Simulation summary

formula	symmetry	system	method	density of states N(E) averaged over approximately EF ± 0.4 eV [states/eV per atom]	spin polarization near the Fermi level [%]	max. atomic spin moment ms [μB]	measured
Pd1 Si1 V1	Pnma	-	AM05	0.897	11.44	0.294	-
Sr2CoO3Cl	P4/nmm	spins ferromagnetic	rMS-RPBEl	0.390	3.24	1.668	Sr2CoO3Cl (P4/nmm): ordered moment = 2.82 μB (for Co, at 3 K, by neutron diffraction, on a powder)